First-principles data

Crystal	Symmetry	System	Theory	Remark	Result	expt.
Li2SO4·H2O	P1, No. 1	-	PBEsol	-	volume per atom 10.2 Å3/atom	Li2H2SO5 (P21): volume 10.33 Å³/atom (diffraction)
MgIBr	R3m, No. 160	-	strained cells' stresses (r2SCAN+rVV10)	-	longitudinal elastic modulus (AMSET input) 35 GPa	-
FeSrAsH	P4/nmm, No. 129	-	r²SCAN	-	electron DOS mass 0.78 m₀; m*e along the lightest axis 0.36 m₀; m*e along the heaviest axis 1.01 m₀; energy separation to the next conduction band at the CBM 0.32 eV; hole density-of-states effective mass 1.92 m₀; lowest hole effective mass in any crystal direction 0.61 m₀	-
NbLi3S4	Pm-3m, No. 221	-	r2SCAN+rVV10	-	E_f -1.11 eV per atom	-
IrMg2H6	Fm-3m, No. 225	-	anisotropic Eliashberg theory in PBEsol	-	superconducting transition temperature from anisotropic Eliashberg theory 100.8 K	-
Ga3AsO6	Pm, No. 6	-	HSE06	-	calculated band gap Eg 4.34 eV	-
InSbSe2	R3m	-	r²SCAN	-	static dielectric constant 109.7	-
Cu2OF3	P-1	-	r²SCAN	-	E_f -1.40 eV per atom	-
Be12Pd	I4/mmm, No. 139	compare: mixture	PBE against the same mixture	-	PBE energy relative to the mixture of competing phases 80 meV/atom	-
ordered PbTe0.8Se0.2	R-3m, No. 166	-	r2SCAN+rVV10	-	ρ 8.16 g/cm^3; decomposition energy ΔEd (compound minus competing phases) 5 meV/atom; E_coh per atom 3.34 eV per atom	-
AgMoO2(AsO4)	Pna21	-	an independent-particle absorption spectrum (r2SCAN, shifted to HSE06's gap)	-	Δn(589 nm) 0.232; refractive index at 589 nm 2.17; calculated absorption onset offset E_onset − Eg 0.13 eV	-
Ca3GeTe4	R3m	-	HSE06	-	calculated direct gap Eg^dir 1.49 eV	-
Ni2PbI3Cl3	P3, No. 143	-	r2SCAN+rVV10	-	total magnetic moment per atom 0.00 μB per atom	-
η-Ta2N3	Pnma, No. 62	-	HSE06, intrinsic part, bands filled at 300 K	-	HSE06 SHC -46 ħ/e S/cm; HSE06 spin Hall conductivity with spin polarization parallel to the spin current 17 ħ/e S/cm	-
ordered Na0.5Li2.5Sn2	R3m, No. 160	-	r²SCAN	-	ρ 3.97 g/cm^3; decomposition energy ΔEd (compound minus competing phases) 96 meV/atom; E_coh per atom 2.47 eV per atom; N(EF) 0.23 per eV per atom	-
olivine-type MgCaGeO4	-	-	r2SCAN+rVV10	-	static dielectric constant 7.3	-
BeOsSi	Pnma, No. 62	-	a learned potential, on a structure that the potential relaxed and DFT didn't	-	V_MLIP (MLIP-relaxed geometry, not DFT-relaxed) 11.64 Å3/atom; formation energy from a machine-learning potential on its own relaxed structure without DFT relaxation -0.383 eV per atom; energy relative to competing phases from a machine-learning potential, on a geometry optimized with the potential but not with DFT 97 meV/atom	-
NaScS2	R3m	-	r2SCAN+rVV10	-	ρ 2.72 g/cm^3; decomposition energy ΔEd (compound minus competing phases) 37 meV/atom; E_coh per atom 4.87 eV per atom	-
4H-lead iodide	-	-	rev-vdW-DF2	-	total magnetic moment per atom 0.00 μB per atom	-
YOBr (yttrium oxybromide)	R-3m, No. 166	-	vdW-DF3-opt2	-	E_f -3.09 eV per atom	-
KBF4 (potassium tetrafluoroborate)	F-43m, No. 216	-	r2SCAN+rVV10	-	volume per atom 14.9 Å3/atom	KBF4 (Pnma): volume 11.61 Å³/atom (diffraction)
HfMgN2	I41/amd, No. 141	temperature: 300	Boltzmann equation in PET-MAD (on a structure that the potential relaxed and DFT didn't)	-	orientationally averaged κph at T = 300 K from the BTE with MLIP force constants 16.00 W m⁻¹ K⁻¹; MLIP-BTE lattice thermal conductivity κL in the best-conducting direction at 300 K 16.30 W m⁻¹ K⁻¹; smallest principal value of the MLIP-based BTE lattice thermal conductivity tensor at 300 K 15.9 W m⁻¹ K⁻¹; max-to-min anisotropy ratio of the phonon thermal conductivity at 300 K from BTE calculations with a machine-learned force field 1.02; average isotopically pure lattice thermal conductivity at 300 K (BTE, machine-learning potential) 16.30 W m⁻¹ K⁻¹; mode-averaged relative phonon linewidth ⟨Γ/ω⟩ (MLFF + BTE, 300 K) 1.5 %	-
UO3 (uranium trioxide)	Immm, No. 71	-	r2SCAN+D4	-	volume per atom 13.2 Å3/atom	UO3 (Pm-3m): volume 17.82 Å³/atom (diffraction)
PdAu	I41/amd	-	r²SCAN	-	total magnetic moment per atom 0.00 μB per atom	-
HgF (mercurous fluoride)	I4/mmm, No. 139	-	r2SCAN+D4	-	ρ 10.04 g/cm^3; decomposition energy ΔEd (compound minus competing phases) -103 meV/atom	density 8.73 g/cm³
Ba3NbSb2NTe	Pnma	-	r²SCAN	-	volume per atom 37.4 Å3/atom	-
TiScN	R-3m, No. 166	-	r²SCAN	-	ρ 4.21 g/cm^3; decomposition energy ΔEd (compound minus competing phases) 71 meV/atom; E_coh per atom 5.89 eV per atom; N(EF) 0.58 per eV per atom	-
LiBF4 (lithium tetrafluoroborate)	I41/amd, No. 141	compare: structure	LDA against the same structure	-	LDA energy relative to the lower-energy structure reported for its trial 34 meV/atom	-
YGaO3	P63/mmc	-	r²SCAN	without LO-TO splitting	highest phonon wavenumber at q = 0 (without LO–TO splitting) 732 cm-1	-
NbOBr3 (niobium oxytribromide)	P-421m, No. 113	-	the Bethe-Salpeter equation (on r2SCAN's bands)	-	total oscillator strength f_tot of the first bright exciton 0.58 per nm³; singlet–triplet energy gap ΔEST 384.0 meV; f_osc (first bright exciton, optimal polarization) 0.9 per nm³; BSE binding energy of the lowest singlet exciton 1.036 eV; energy offset ΔE of the lowest optically bright exciton from the lowest singlet state 289 meV	-
KNaCa2(CO3)2F2	P-3m1	-	r²SCAN	-	ρ 2.69 g/cm^3; decomposition energy ΔEd (compound minus competing phases) 128 meV/atom; E_coh per atom 5.34 eV per atom	-
GaIn2PS2	P3m1, No. 156	-	HSE06	-	calculated direct gap Eg^dir 1.45 eV	-